Task: estimate the LDA result for IrCrTa2 (space group #123).
Answer: volume 14.7 Å³ per atom

Task: estimate the PET-OMat-S (machine-learned potential) result for MgTe (space group Fm-3m) (at 0.5 GPa).
Answer: mean lattice thermal conductivity at 300 K 4.906 W/(m K) and mean lattice thermal conductivity at 300 K with a single isotope of each element 4.997 W/(m K)

Task: estimate the r2SCAN+D3(BJ) result for YFBr2 (space group P63/mmc).
Answer: formation energy -3.09 eV per atom

Q: What does HSE06 give for potassium hydrogen sulfide (space group #11)?
A: The calculated smallest direct gap is 4.415 eV.

Q: What does r2SCAN+rVV10 give for Cu2Sb-type manganese aluminum germanide (+1% uniaxial deformation along [001])?
A: The density of states within about 0.2 eV of the Fermi level is 0.317 states/eV per atom, the spin polarisation near the Fermi level is 47.90 %, the largest spin moment on one atom is 2.591 μB, the energy relative to the unstrained cell is 1.124 meV/atom and the uniaxial stress, positive in tension is 2.386 GPa.
Measurements on unstrained MnAlGe (P4/nmm) find an ordered moment of 1.4 μB (powder, for Mn, neutron diffraction).

Q: What does OFR2 give for NiCoRuW (space group #47) ((001) biaxial strain, ε = +1%)?
A: The net magnetic moment is 0.21 μB per atom.

Task: estimate the LDA result for Mg2HgS2Se (space group #160).
Answer: formation energy -0.98 eV per atom

Task: estimate the rVV10 result for Bi2Sr2O7 (space group #74) (-1.6% uniaxial deformation along [001]).
Answer: calculated band gap 0.49 eV

Q: What does HSE06 give for MoTiSi (space group #46) (remark: doubtful: it includes the strain energy of another functional's geometry)?
A: The formation energy is -0.59 eV per atom.

Task: estimate the LDA result for Ba2CaSiO5 (space group P-42m).
Answer: volume 15.8 Å³ per atom

Task: estimate the r2SCAN result for WRu3Ge4 (space group R3).
Answer: formation energy -0.11 eV per atom

Task: estimate the LDA result for BeGeP2 (space group #122).
Answer: volume 16.8 Å³ per atom